1. Hg$_{2}$Ru$_{2}$O$_{7}$ pyrochlore: DFT (r2SCAN) V/N 12 A^3/atom; vs lab value: volume 12.06 Å³/atom (293 K, diffraction)
2. As$_{2}$O$_{3}$ (space group Cc, no. 9): r²SCAN+rVV10 crystallographic density D$_{x}$ 4.13 g cm⁻³, cohesive energy E$_{c}$ 4.20 eV per atom; vs lab value: As2O3 (cubic (arsenolite), Fd-3m): density 3890 kg/m³; As2O3 (arsenolite, Fd-3m): cohesive energy 4.1007 eV per atom (0 K)
3. lead thorium oxide Pb$_{2}$Th$_{5}$O$_{12}$ (space group C2/m, no. 12), treated as non-magnetic: r²SCAN+rVV10 V/N 16 A^3/atom
4. europium fluoride EuF$_{3}$ (space group P6$_{3}$/m, no. 176): DFT (r2SCAN) crystallographic density D$_{x}$ 6.04 g cm⁻³, E$_{compound}$ − E$_{competing}$ phases 26 meV/atom, cohesive energy E$_{c}$ 5.17 eV per atom; vs lab value: EuF3 (Pnma): density 6.79 g/cm³
5. LaNBr (space group C2/m, no. 12): r²SCAN+rVV10 magnetic moment per atom 0.0 μB/atom
6. tungsten rhenium silicide WReSi (space group Pnma, no. 62), treated as non-magnetic: DFT (r2SCAN) crystallographic density D$_{x}$ 15.30 g cm⁻³, cohesive energy E$_{c}$ 6.75 eV per atom, DOS at the Fermi level 0.645 per eV per atom
7. lithium iron telluride Li$_{2}$FeTe$_{2}$ (space group Ibam, no. 72): DFT (r2SCAN) formation enthalpy -0.7 eV per atom
8. BaAu$_{2}$(CN)$_{4}$ (space group I4/mmm, no. 139): DFT (r2SCAN) formation enthalpy -0.1 eV per atom